Simulation summary

Calculations on Cd substituting for Ag in B11 TiAg in P4/nmm (1 in 16) with HSE yield a density of electronic states g(E) within roughly 0.4 eV on either side of the Fermi level of 0.342 states/eV per atom.

With PBEsol+DMFT, we obtain for Fe3Sn in P6_3/mmc, hexagonal a highest long-lived on-site d-electron moment in the paramagnetic (PM) phase of 1.656 μB and a maximum equal-time d-shell moment of 2.253 μB.

With SevenNet-l3i5 (machine-learned potential), we obtain for W substituting for Pt (site 3 of 3) in Pt3Al in P4/mbm (1 in 24) a ΔE_sub of 0.24 eV.

Calculations on PbCd4Te5 in I4/m with PET-OMat-S (machine-learned potential) yield a cell volume per atom of 30.2 A^3/atom.

Calculations on a (110) surface slab of Au8Cu2Mn (slab thickness of about 8 Å, surface indexed in the ordered cell) with BEEF-vdW yield a density of electronic states g(E) within roughly 0.2 eV on either side of the Fermi level of 0.370 states/eV per atom, a spin polarization near E_F of -11.15 % and a highest spin moment of any atom of 4.077 μB.

With HSE, we obtain for a (100) slab of Al4CoRu3 in I4/mmm, tetragonal (film thickness 6.2 Å) a density of electronic states g(E) within roughly 0.2 eV on either side of the Fermi level of 0.249 states/eV per atom, a spin polarization near E_F of 5.29 % and a highest spin moment of any atom of 1.946 μB.

With GFN1-xTB (tight binding), we obtain for C2N5Ti7 in C2/m, monoclinic a bulk modulus K of 244 GPa.

Calculations on a (110) slab of Ag4Pd5Zn in P4/mmm, tetragonal (film thickness 6.0 Å) with HSE yield a density of electronic states g(E) within roughly 0.2 eV on either side of the Fermi level of 0.360 states/eV per atom.

Calculations on B substituting for P (site 4 of 4) in β-ZnP2 in P21/c (1 in 16) with HSE (remark: doubtful: the moment doesn't fit the electron count, so bands are partly filled on this k-mesh) yield a computed largest eigenvalue gap in the neighborhood of the Fermi level of 0.765 eV, a computed occupied-unoccupied gap of 0.000 eV, a total spin magnetic moment of the cell of 1.001 μB and a highest spin moment of any atom of 0.191 μB. When undoped ZnP2 (beta, monoclinic, P21/c) is measured, the band gap is 1.6 eV (exciton optical spectroscopy).

Calculations on Ge6MgRh4 in I-42m, tetragonal with rMS-RPBEl yield a density of electronic states g(E) within roughly 0.4 eV on either side of the Fermi level of 0.225 states/eV per atom.

Calculations on Zn2InAl2 in I4/mmm with BEEF-vdW (remark: without LO-TO splitting) yield a maximum zone-center phonon frequency (no LO-TO splitting) of 277 cm^-1.

Calculations on a substitutional yttrium impurity at the indium site (Y_{In}) in Bi2Te3-type In2Te3 in R-3m, rhombohedral (1 of 14 replaced) with DFT-LDA (remark: doubtful: it includes the strain energy of another functional's geometry) yield a ΔE_sub of -1.87 eV.